We ran HSE06@PBE on a neutral V_{O} center (4-fold site) in triclinic AlGaO3 (#2) (simulation box of 30 atoms) and found that its theoretical max. energy gap near EF is 4.211 eV and its theoretical E_LUMO − E_HOMO is 4.211 eV. As measured, AlGaO3 (alloy, R-3c) has a band gap of 6.45 eV (film, XPS energy-loss onset). When the (010) surface plane of orthorhombic In2AlN3 (#44) (15.2 Å thick film) is calculated with revTPSS, the ionization potential (IP) is 5.04 eV. We ran GGA-PBEsol on In substituting for Pd in kotulskite (PdTe) (P63/mmc) (1 in 16) and found that its substitutional energy is 0.80 eV. When the (11-20) surface plane of rhombohedral In2S3 (#148) (9.7 Å thick film) is calculated with HSE06, the theoretical direct band gap is 2.186 eV. In experiments on bulk In2S3 (β, tetragonal, spinel type, I41/amd), the smallest direct gap is 2.03 eV. When monoclinic AgAlSSe (#9) is calculated with PET-OMAD-S+D3(BJ) (machine-learned potential), the volume is 21.5 A^3/atom. We ran PW91 on Al2AsN (P4/mmm) (remark: doubtful: it includes the strain energy of another functional's geometry) and found that its formation energy referenced to the Fm-3m phases of AlN and AlAs is 780.1 meV atom⁻¹. When the (100) surface plane of tetragonal MgO (#136) (5.6 Å thick film) is calculated with GGA-PBE, the specific surface energy is 0.76 J/m2. As measured, MgO (phase not stated) has a surface energy of 1.2 J/m² ((100) face, 77 K). When the (100) surface plane of tetragonal Sc3InN4 (#139) (9.0 Å thick film) is calculated with r²SCAN, the electron affinity is 2.44 eV.